{"compound": "InGaAlAs3", "space_group": "P3m1", "system": "(11-20) surface, 6.2 Å film", "method": "PET-MAD-S 1.6+D3(BJ) (machine-learned potential)", "surface energy [J/m²]": 0.84}
{"compound": "intermetallic Fe2PtNi", "space_group": "P4/mmm, no. 123", "method": "EAM (force field)", "shear modulus (Hill average) [GPa]": 41.85, "Young's modulus (Hill average) [GPa]": 116.2, "elastic constant C11 [GPa]": 184.0, "elastic constant C12 [GPa]": 168.6, "elastic constant C13 [GPa]": 161.1, "elastic constant C33 [GPa]": 212.9}
{"compound": "Se1 Te1 Zr1", "space_group": "P-3m1, no. 164", "system": "two-dimensional structure, 3L", "method": "PBE+D2", "remark": "doubtful", "work function [eV]": 4.87}
{"compound": "C1 N1 Nb1 Ta1", "space_group": "R3m, no. 160", "method": "r2SCAN meta-GGA", "density of states within about 0.2 eV of the Fermi level [states/eV per atom]": 0.271, "mean Fermi velocity [10⁵ m/s]": 8.104}
{"compound": "SnGeO4", "space_group": "P-421m", "system": "(100) surface, 6.9 Å film", "method": "r2SCAN meta-GGA", "mean distance to the nearest neighbour [Å]": 1.884, "distance between the film's outermost nuclei [Å]": 6.683, "shortest distance between two atoms [Å]": 1.801}
{"compound": "Mg1 Se1 Te4 Zn4", "space_group": "Imm2, no. 44", "method": "DFT (PBE)", "lattice constant a [Å]": 4.354, "lattice constant b [Å]": 4.356, "lattice constant c [Å]": 30.80, "density [g/cm³]": 4.975, "mean distance to the nearest neighbour [Å]": 2.646, "shortest distance between two atoms [Å]": 2.551}
{"compound": "YInO3 (yttrium indium oxide)", "space_group": "Pm, no. 6", "method": "HSEsol", "computed band gap [eV]": 3.41, "experiment": "YInO3 (P63cm): band gap = 3.8 eV (powder, diffuse reflectance edge)"}
{"compound": "C1 Hf2 N2 Zr1", "space_group": "Pm, no. 6", "method": "optB88-vdW", "remark": "doubtful: it includes the strain energy of another functional's geometry", "energy of formation [eV per atom]": -1.77}
{"compound": "γ-Fe", "system": "(1 1 0) surface plane, film 4.9 angstroms in thickness", "method": "DFT (PBE)", "density of states within about 0.2 eV of the Fermi level [states/eV per atom]": 0.939, "spin polarisation near the Fermi level [%]": -54.64, "largest spin moment on one atom [μB]": 2.864}
{"compound": "fluorite-type SrCl2", "space_group": "Fm-3m", "system": "(110) surface, 7.3 Å film", "method": "DFT (PBEsol)", "ionization potential [eV]": 5.95}
{"compound": "As3 Bi4 Sb1", "space_group": "R3m, no. 160", "method": "r2SCAN+rVV10", "remark": "doubtful: it includes the strain energy of another functional's geometry", "energy of mixing from BiSb and BiAs in the R3m structure [meV/atom]": 21.96}
{"compound": "BaCaF2Cl2", "space_group": "P4mm", "system": "O substituting for F, 1 in 8", "method": "DFT-LDA", "substitution energy [eV]": 3.90}
{"compound": "InGaAl2O6 (indium gallium aluminum oxide)", "space_group": "Cm, no. 8", "method": "DFT (PBE)", "energy of formation [eV per atom]": -2.31}
{"compound": "C1 Si2 Sn1", "space_group": "R3m, no. 160", "system": "neutral Va_{Si} (next to 1 C), cell size N_atoms = 28", "method": "DFT (PBE)", "largest shift of a host atom [Å]": 0.513}
{"compound": "InGaO3 (indium gallium oxide)", "space_group": "R-3, no. 148", "system": "(0001) surface plane, film 18.8 angstroms in thickness", "method": "HSE06@PBE", "computed band gap [eV]": 3.27, "experiment": "bulk InGaO3 (β-Ga2O3 type, C2/m): band gap = 3.3 eV (approximate)"}
{"compound": "MgZnTe2 (magnesium zinc telluride)", "space_group": "P3m1, no. 156", "system": "(11-20) surface plane, film 8.8 angstroms in thickness", "method": "PBE+D3(BJ)", "electron affinity [eV]": 3.29}